First-principles data

- HgAs2 in P-3m1: r2SCAN+rVV10 formation energy 0.04 eV/atom
- Pt2ReTa4 in I4/mmm: r2SCAN meta-GGA density 18.39 g/cm³, energy above competing phases 38 meV/atom, cohesive energy 7.78 eV/atom, states at Fermi level 0.42 per eV per atom
- Zn9Se8Cl2 in P-4m2: r2SCAN+rVV10 shear modulus 24 GPa, Young's modulus 60 GPa
- PbCa3O in P63/mmc, (11-21) surface plane: r2SCAN meta-GGA surface energy 0.91 J/m2
- NiV3 in Pm-3n, double counting: fixed, kelvin: 600: r2SCAN+DMFT at 600 K with a fixed double counting, paramagnetic paramagnet's gap by DMFT 0.0 eV, mass enhancement by DMFT 1.30, electronic heat capacity coefficient γ by DMFT, per formula unit 15.7 mJ/(mol K²), paramagnet's largest lasting local moment along one axis by DMFT 0.24 μB, largest instantaneous local moment along one axis by DMFT 1.86 μB; vs lab value: NiV3 (A15, Pm-3n): band gap 0 eV (a metal, no gap)
- TaCuF6 in R-3: r2SCAN meta-GGA formation energy -2.92 eV/atom
- GaCo5Sb2 in P63mc: r2SCAN meta-GGA formation energy 0.11 eV/atom
- Rb31GaB2F8Br24Cl6 in R3m: r2SCAN+rVV10 computed band gap 4.37 eV
- Nb4InTe4Se4 in R3m: HSE06 hybrid DFT computed band gap 0.96 eV
- lanthanum nitride in P4/nmm: vdW-DF3-opt2 volume 18.4 Å³/atom; vs lab value: LaN (Fm-3m): volume 18.50 Å³/atom (diffraction)
- brownmillerite Fe2Sr2O5 in Ima2: r2SCAN meta-GGA computed band gap 1.34 eV; vs lab value: Fe2Sr2O5 (Ima2): band gap 2.0 eV (film, optical transmission edge)
- HgCd3Te4 in I-42m: HSE06 with spin-orbit coupling excess of the least direct gap over the band gap by HSE06 with spin-orbit coupling 0.00 eV, narrowing of HSE06's band gap by spin-orbit coupling 0.30 eV
- Ga4ZnAs4S in R3m, (11-20) surface plane: r2SCAN meta-GGA surface energy 0.67 J/m2
- BaO6 in C2/m: r2SCAN+rVV10 volume 14.6 Å³/atom
- InGaSb2 in I-42d: r2SCAN meta-GGA shear modulus 28 GPa, Young's modulus 70 GPa
- Fe3MnN4 in P-43m: r2SCAN meta-GGA bulk modulus 159 GPa
- ZrY6CaCON6 in P4/mmm: r2SCAN+rVV10 surface energy of the lowest termination of the easiest face 0.91 J/m², work function of the lowest termination of the easiest face 1.42 eV
- Ag4Pd5Y in Cmmm, (0 1 0) surface plane, slab: large: RPBE adsorption energy of O by RPBE 2.17 eV
- Ni4Zn2GaGe in P4/mmm: r2SCAN meta-GGA bulk modulus 176 GPa
- Ni3Mn2Sb4 in P42/m: r2SCAN meta-GGA net magnetic moment 0.00 μB/atom
- Ti4CrN5 in I4/mmm, neutral nitrogen vacancy (V_N): r2SCAN meta-GGA change of the net moment by a vacancy 0.89 μB
- Zr3CdSe3S4 in R-3: HSE06 hybrid DFT computed band gap 1.77 eV
- ZrCu2O4 in I41/a, (2 1 1) surface plane: r2SCAN+U ionization energy 5.43 eV
- Hf15N16 in Im-3m: r2SCAN+rVV10 density 13.21 g/cm³, energy above competing phases 26 meV/atom, cohesive energy 7.68 eV/atom, states at Fermi level 0.26 per eV per atom